With PET-OMat-S (machine-learned potential), we obtain for Ga4N2PAs (Pm) (+2.4% biaxial strain in the (010) plane, other dimensions held) a strain-induced change in total energy of 12.94 meV atom⁻¹ and an average in-plane stress (σxx + σyy)/2 (tensile > 0) of 4.770 GPa. Calculations on rhombohedral Lu₂GaAlO₆ (R3, no. 146) with HSE03 yield a calculated energy band gap of 5.16 eV. With DFT (LDA), we obtain for C15b MgCu₄Sn (-1% [110] uniaxial strain) a calculated energy band gap of 0.00 eV. With r2SCAN+D3(BJ), we obtain for orthorhombic AlPTe₄ (I222, no. 23) a mean atomic volume of 34.2 Å3/atom. With PET-MAD-S 1.6+D3(BJ) (machine-learned potential), we obtain for tetragonal RbCs₄I₃Br₂ (P4/mmm, no. 123) a mean atomic volume of 42.9 Å3/atom. Calculations on trigonal Co₂OTe (P3m1, no. 156) with DFT (PBE) yield a net magnetic moment μ of 0.67 Bohr magnetons per atom. Calculations on LuSi2TaO8 (I-4) (+2.4% biaxial strain in the (001) plane) with SCAN yield a calculated energy band gap of 3.57 eV. Calculations on CoAg (P4/mmm) (on the lattice of CoPt) with WC yield a D(E) averaged from about 0.2 eV below to about 0.2 eV above EF of 1.115 states/eV per atom, a degree of spin polarisation around EF of -74.57 % and a maximum site-projected spin moment of 1.679 μ_B. Calculations on monoclinic Sc₃Ga₂AlN₆ (Cm, no. 8) (+0.8% biaxial strain parallel to (100)) with DFT (r2SCAN) yield a direction-averaged optical dielectric constant of 5.874 and an orientationally averaged refractive index in the long-wavelength limit of 2.424. Calculations on omega-phase Ti with GFN1-xTB (tight binding) yield an E − E_bcc of 21.22 meV atom⁻¹. With DFT (r2SCAN), we obtain for ZnScAlO4 (Imma) a GH of 90.74 GPa, a Young's modulus (Voigt–Reuss–Hill average) of 233.2 GPa, a Poisson's ratio (Voigt–Reuss–Hill average) of 0.285, a speed of sound (longitudinal, polycrystalline) of 8.199 km s⁻¹ and an aggregate shear-wave velocity VS of 4.495 km s⁻¹. With PBE+D3(BJ), we obtain for In4Ga4SSe7 (P3m1) (at 2 GPa) a hole effective mass (harmonic mean over directions) of 0.161 m₀. Calculations on InBNSb (P3m1) with rev-vdW-DF2 yield a calculated density of 6.450 g/cm^3, an average nearest-neighbour interatomic distance of 2.162 angstrom, an a of 3.109 angstrom, a unit-cell parameter c of 16.08 angstrom and an average distance from the Sb site to its 3 nearest neighbors of 2.265 angstrom. With DFT (PBE), we obtain for a nanosheet of B₂PN (uniaxial strain of +1.6% parallel to the shortest primitive vector) an in-plane transverse strain of -0.381 %. Calculations on Mg3ZnO4 (C2/m) (-3.6% biaxial strain in the (001) plane) with DFT (PBEsol) yield an a of 9.547 angstrom, a lattice parameter b of 2.884 angstrom, a unit-cell parameter c of 5.291 angstrom, a calculated density of 4.669 g/cm^3, an average nearest-neighbour interatomic distance of 2.043 angstrom and a min. Zn–1NN distance of 2.069 angstrom. With PET-OMAD-S (machine-learned potential), we obtain for Sc6SnB2Sb (P4/mmm) an elastic stiffness coefficient c44 of 60.27 GPa. Calculations on rhombohedral Al₂PAs (R3m, no. 160) (+1.5% biaxial strain parallel to (0001)) with PBE+D3(BJ) yield a strain-induced change in total energy of 5.129 meV atom⁻¹ and an average in-plane stress (σxx + σyy)/2 (tensile > 0) of 2.531 GPa. Calculations on trigonal GaAlAs₂ (P3m1, no. 156) with PBE+D3(BJ) yield a mean atomic volume of 22.8 Å3/atom. With DFT (r2SCAN), we obtain for Pt4GeSi3 (P21/m) (at 10 GPa) a mean atomic volume of 14.2 Å3/atom. With DFT (LDA), we obtain for PbSi3Ge4 (P3m1) (-4.5% biaxial strain in the (0001) plane) a D(E) averaged from about 0.4 eV below to about 0.4 eV above EF of 0.249 states/eV per atom. With DFT (r2SCAN), we obtain for Na2SnWO6 (R-3) a formation energy per atom of -2.17 eV per atom. As measured, CoSi (P213) has a C11 of 345.3 GPa (single crystal, 300 K), a C12 of 131.3 GPa (single crystal, 300 K) and a C44 of 118.5 GPa (single crystal, 6.5 K, sound velocities). Calculations on B20 CoSi (P213) with PET-MAD-S 1.6 (machine-learned potential) yield a GH of 120.1 GPa, a Young's modulus (Voigt–Reuss–Hill average) of 303.2 GPa, an elastic stiffness coefficient c11 of 369.0 GPa, an elastic stiffness coefficient c12 of 134.1 GPa, an elastic stiffness coefficient c44 of 122.0 GPa and a Poisson's ratio (Voigt–Reuss–Hill average) of 0.262. With DFT (LDA), we obtain for trigonal Ge₂VSbTe₅ (P3m1, no. 156) (-1.5% biaxial strain parallel to (0001)) a D(E) averaged from about 0.2 eV below to about 0.2 eV above EF of 0.470 states/eV per atom, a degree of spin polarisation around EF of 93.63 % and a maximum site-projected spin moment of 1.968 μ_B. With MACE-MPA-0 (machine-learned potential), we obtain for α-Sr3P2O8 (R-3m) (+1.6% biaxial strain in the (0001) plane) a strain-induced change in total energy of 3.473 meV atom⁻¹ and an average in-plane stress (σxx + σyy)/2 (tensile > 0) of 2.565 GPa.